Task: estimate the r²SCAN result for the Mg-Pd-In compound Mg$_{6}$Pd$_{5}$In in Immm, orthorhombic.
Answer: volume 16.6 Å³/atom

Q: What does r²SCAN give for the La-Cu-Ag compound LaCu$_{5}$Ag in Pnma, orthorhombic?
A: The volume is 15.7 Å³/atom.

Q: What does r2SCAN+U give for CsNiIrF$_{6}$ (cesium nickel iridium fluoride) in Imma, orthorhombic?
A: The volume is 15.6 Å³/atom.

Task: estimate the r2SCAN+rVV10 result for Li3TaS4 in P-43m.
Answer: volume 27.0 Å³/atom

Q: What does r²SCAN give for Ti$_{3}$Pt$_{4}$As$_{4}$ (titanium platinum arsenide) in I$\bar{4}$2m, tetragonal?
A: The volume is 18.9 Å³/atom.

Q: What does r2SCAN+U give for FeIn$_{2}$SnO$_{6}$ (iron indium tin oxide) in P1, triclinic?
A: The volume is 12.2 Å³/atom.

Q: What does r²SCAN give for the Sr-Cu-Sn compound SrCuSn$_{2}$ in Cmcm, orthorhombic?
A: The volume is 25.5 Å³/atom.
When it is measured, the volume is 25.24 Å³/atom (diffraction).

Q: What does r²SCAN give for W$_{3}$CoB$_{3}$ (tungsten cobalt boride) in Cmcm, orthorhombic?
A: The volume is 10.2 Å³/atom.
Experimentally, W3CoB3 (Cmcm) has a volume of 10.24 Å³/atom (diffraction).

Q: What does r2SCAN+U give for RbCeBr$_{3}$ (rubidium cerium bromide) in Pnma, orthorhombic?
A: The volume is 34.7 Å³/atom.

Task: estimate the r²SCAN result for Sr2Pt4CuAl3 in P-4m2.
Answer: volume 19.4 Å³/atom

Q: What does r²SCAN give for ZnGaAlSe4 in I-4?
A: The volume is 24.0 Å³/atom.

Task: estimate the r²SCAN result for the Y-Ni-In compound YNiIn$_{2}$ in Cmcm, orthorhombic.
Answer: volume 20.6 Å³/atom
Experiment gives it a volume of 20.52 Å³/atom (diffraction).

Q: What does r²SCAN give for Tb$_{3}$Ni$_{19}$B$_{10}$ (terbium nickel boride) in C2/m, monoclinic?
A: The volume is 10.1 Å³/atom.

Task: estimate the r²SCAN result for the Ta-Ru-Rh compound Ta$_{2}$RuRh in I4/mmm, tetragonal.
Answer: volume 15.7 Å³/atom

Q: What does r2SCAN+rVV10 give for Ag2Pd3Te8 in C2/m?
A: The volume is 26.0 Å³/atom.

Task: estimate the r²SCAN result for La$_{3}$InSi (lanthanum indium silicide) in Fmm2, orthorhombic.
Answer: volume 30.9 Å³/atom